Computed values

rhombohedral GaScO3 (R3c), keeping the InGaO3 lattice by PBEsol => ⟨dNN⟩ 1.984 Å, average of the 6 shortest interatomic distances from the Sc site 2.135 Å
akimotoite (MgSiO3) (R-3), -1% uniaxial strain along [0001] by PBEsol (remark: without LO-TO splitting) => highest-frequency Γ mode without LO–TO splitting 781 cm^-1; vs experiment: unstrained MgSiO3 (R-3): highest zone-centre phonon = 802 cm⁻¹ (powder, 293 K, Raman spectroscopy)
quartz (silica) (P3221), (0001) in-plane biaxial strain of +2.4% by PBEsol (remark: without LO-TO splitting) => highest-frequency Γ mode without LO–TO splitting 1148 cm^-1; vs experiment: unstrained SiO2 (P3221): highest zone-centre phonon = 1157 cm⁻¹ (1.5 K, infrared reflectivity fit)
CoNiAl2 (P21), at 6 GPa by r2SCAN => atomic volume 11.5 Å^3/atom
trigonal AlInCu2O4 (P-3m1) by r2SCAN => unit-cell edge length a 3.067 Å, c 11.54 Å, volumetric mass density 5.880 g cm⁻³, ⟨dNN⟩ 1.897 Å
trigonal Zn2Hg3MgS6 (P3m1), uniaxial strain ε = -0.75% along [0001] by PBE => unit-cell edge length a 4.072 Å, c 19.93 Å, volumetric mass density 5.507 g cm⁻³, ⟨dNN⟩ 2.448 Å, shortest Zn–neighbor distance in the first coordination shell 2.342 Å, longest Zn–neighbour distance in the first coordination sphere 2.447 Å
trigonal Ru2Ge3 (P-3m1) by PBEsol => computed bandgap 0.00 eV; vs experiment: Ru2Ge3 (high-temperature, P-4c2): band gap = 0.34 eV (thermal gap)
rhombohedral CuInO2 (copper indium oxide) (R3m) by revPBE+U => atomic volume 15.2 Å^3/atom; vs experiment: CuInO2 (R-3m): volume = 13.60 Å³/atom (diffraction)
monoclinic Cd2Au3Pd2Si3 (P2/m) by PBEsol => heat of formation -0.19 eV per atom
orthorhombic ZnSiO3 (zinc metasilicate) (Ibam), (100) in-plane biaxial strain of +2% by PBEsol => longest Si–neighbour distance in the first coordination sphere 1.646 Å, strain perpendicular to the (100) plane -3.446 %
InAl5P2As4 (Pmm2), +2.4% biaxial strain in the (010) plane, other dimensions held by HSE06@PBE => computed Eg (direct) 2.044 eV
trigonal SrGeCO (P3m1) by RPBE => DOS near EF (about ±0.2 eV) 0.966 states/eV per atom, average electron speed at the Fermi level 1.958 10⁵ m/s